When the Pt₈Ni(001) surface [I4/mmm] (thickness t = 7.7 Å) is calculated with r2SCAN+rVV10, the specific surface energy is 2.5 J/m2.

We ran DFT-PBEsol on manganese tetraboride [Pnnm] and found that its aggregate compressional wave velocity VP is 11.64 km/s, its shear sound speed (polycrystalline) is 7.398 km/s and its Debye temperature (elastic) is 1260 K. As measured, MnB4 (monoclinic, P21/c) has a Debye temperature of 1095 K (calorimetric, thermal-relaxation calorimetry).

When the (001) surface of YFeF6 [Fm-3m] (12.3 Å film) is calculated with DFT (LDA), the E_vac − E_CBM is 6.9 eV.

When SrPt2GaGe [P4/nmm] is calculated with r2SCAN+D3(BJ), the density of states within about 0.2 eV of the Fermi energy is 0.523 states/eV per atom.

When the Mo_Li defect in alpha-lithium oxide (substitution level 1/32) is calculated with r2SCAN+rVV10 (remark: doubtful), the theoretical widest gap in the density of states around EF is 2.284 eV. Measurements on undoped Li2O (Fm-3m) find an optical gap of 6.6 eV (optical absorption).

When the In₂Ga₂AsSb₃(112̄0) surface [P3m1] (thickness t = 8.8 Å) is calculated with DFT (r2SCAN), the specific surface energy is 0.3 J/m2.

We ran DFT (r2SCAN) on the Cr_Si defect in MnFe₂Si [Fm3̄m] (substitution level 1/8) (remark: doubtful) and found that its energy of substitution is 1.7 eV.

When YbHg₂ [P6/mmm] is calculated with DFT-PBEsol, the density of states within about 0.2 eV of the Fermi energy is 1.825 states/eV per atom, the mean carrier speed at the Fermi energy is 1.811 10⁵ m/s, the shear modulus (VRH average) is 24.82 GPa, the VRH Young's modulus is 65.20 GPa, the C11 is 124.1 GPa and the C12 is 64.20 GPa.

We ran DFT (r2SCAN) on the O_F defect (site 6 of 6) in a sheet of CuV₂F₁₂ (doped with 8.33% oxygen) and found that its total spin moment per cell is 2 μB and its maximum site-projected spin moment is 1.139 μB.

When the (010) surface of SrAu2SnS4 [I222] (11.4 Å film) is calculated with PBEsol+D3, the ionization potential (IP) is 5.3 eV.

We ran LAK on Ba substituting for La in LaTaO4 [Cmc21] (1 in 4) and found that its total spin moment per cell is 1 μB and its maximum site-projected spin moment is 0.446 μB.

When the (010) surface of TiV6Mo5 [Cmmm] (12.9 Å film) is calculated with hybrid DFT (HSE06), the theoretical VBM–CBM gap is 0.0 eV.

We ran DFT-PBEsol on the Y₂Rh₃Si(101̄0) surface [P6₃/mmc] (thickness t = 4.7 Å) and found that its specific surface energy is 1.8 J/m2.

We ran r2SCAN+rVV10 on the Hf₂Sb(001) surface [I4/mmm] (thickness t = 4.7 Å) and found that its density of states within about 0.2 eV of the Fermi energy is 1.056 states/eV per atom.

When AlIn₃Cu₂ [Fmm2] is calculated with DFT (r2SCAN), the R(589 nm) is 78.54 %, the refractive index at 589 nm is 2.552, the extinction coefficient κ (λ = 589 nm) is 5.912, the refractive index at 193 nm is 0.437 and the extinction coefficient κ (λ = 193 nm) is 2.036.

When Ge substituting for As in LiSeAsS [Cm] (1 in 8) is calculated with DFT-PBEsol (remark: doubtful: the cell's symmetry or starting geometry may have kept it from a lower structure), the mean nearest-neighbor distance dNN of the dopant site is 2.224 Å.